Compound	Space group	Case	Method	Average volume per atom [Å^3/atom]	experimental value
V5InC2	Immm, #71	-	r2SCAN meta-GGA	12.0	-
MoGe2	P6_222, #180	spin-restricted	r2SCAN meta-GGA	15.0	MoGe2 (Pnma): volume = 15.65 Å³/atom (diffraction)
Sc16InGe7Se32	P-43m, #215	-	r2SCAN meta-GGA	25.8	-
Li2Pd5Si	Cmcm	-	r2SCAN meta-GGA	13.9	-